Simulation summary

Q: What does DFT-PBEsol give for Hf$_{3}$Co$_{3}$Ge$_{2}$Si (#189)?
A: The E$_{form}$ is -0.77 eV/atom.

Task: estimate the DFT-r2SCAN result for Ca$_{2}$NiAs$_{2}$O$_{8}$ (#12).
Answer: largest local magnetic moment (spin contribution) 1.680 Bohr magnetons

Task: estimate the PBE+D3(BJ) result for NbW2MoSe8 (Imm2) (at 1.5 GPa).
Answer: cell parameter a 3.299 angstrom, b 24.84 angstrom, cell parameter along the c axis 5.718 angstrom, density ρ 8.423 g cm⁻³, mean nearest-neighbour distance 2.536 angstrom and shortest Nb nearest-neighbour distance 2.557 angstrom

Task: estimate the DFT-PBEsol result for La$_{2}$FeScO$_{6}$ (#123) (pressurized to 20 GPa).
Answer: (V − V$_{0}$)/V$_{0}$ -8.615 %

Q: What does DFT-r2SCAN give for ordered In$_{0.25}$Ga$_{0.375}$Sc$_{0.375}$N (#6)?
A: The average distance from the Sc site to its 4 nearest neighbors is 2.101 angstrom.

Task: estimate the DFT-PBEsol result for ordered Ga$_{0.5}$In$_{0.5}$P$_{0.5}$Sb$_{0.5}$ (#160) (uniaxial strain ∥ [0001]: -0.8%).
Answer: cell parameter a 4.246 angstrom, cell parameter along the c axis 20.57 angstrom, density ρ 5.231 g cm⁻³, mean nearest-neighbour distance 2.471 angstrom, shortest Sb nearest-neighbour distance 2.615 angstrom and maximum first-shell bond length around antimony 2.806 angstrom

Q: What does optB88-vdW give for TiCrC (#156)?
A: The net magnetic moment μ is 0.12 μ_B/atom.

Task: estimate the PET-OMAD-S (machine-learned potential) result for ordered Sn$_{0.1}$Si$_{0.4}$Ge$_{0.5}$ (#119).
Answer: C44 44.07 GPa, Hill-averaged Poisson ratio 0.273, empirical Vickers hardness estimate 5.576 GPa, longitudinal sound velocity v$_{l}$ (polycrystalline) 5.196 km/s, transverse acoustic velocity v$_{T}$ in polycrystalline form 2.903 km/s and Debye temperature Θ$_{D}$ from the average sound velocity 340.7 K

Task: estimate the DFT-PBE result for La$_{2}$Co$_{3}$ (#64).
Answer: net magnetic moment μ 0.40 μ_B/atom

Task: estimate the rVV10 result for SnZnSeTe (Pm).
Answer: N(E) within ~0.2 eV of E$_{F}$ 0.136 states/eV per atom

Q: What does DFT (LDA) give for GaB$_{5}$N$_{5}$As (#156) (remark: doubtful: it includes the strain energy of another functional's geometry)?
A: The E$_{form}$ is -0.50 eV/atom.

Q: What does DFT-PBEsol give for A15 V$_{3}$Ge (#223)?
A: The softest optical mode frequency at q = 0 (negative if unstable) is 129.6 1/cm.

Task: estimate the DFT-PBE result for smithsonite (ZnCO3) (R-3c) (-3% biaxial strain in the (10-10) plane, other dimensions held).
Answer: mean nearest-neighbour distance 1.445 angstrom, shortest Zn nearest-neighbour distance 2.070 angstrom and maximum first-shell bond length around zinc 2.122 angstrom

Task: estimate the DFT-PBEsol result for ordered CdSe$_{0.25}$S$_{0.75}$ (#215) (remark: doubtful).
Answer: mean high-frequency relative permittivity 6.957 and static refractive index n(0) averaged over directions 2.638
Experimentally, CdSe0.25S0.75 (alloy, P63mc) has a refractive index of 2.32 (film, transmission).

Task: estimate the revTPSS result for ordered Zr$_{0.5}$Ti$_{0.5}$N (#12) (remark: doubtful: it includes the strain energy of another functional's geometry).
Answer: E$_{form}$ -1.79 eV/atom

Q: What does DFT-PBE give for Li$_{2}$PbWO$_{6}$ (#83) (remark: doubtful: the gap is so narrow that the bands may be inverted)?
A: The electron effective mass m* is 0.21 m_e.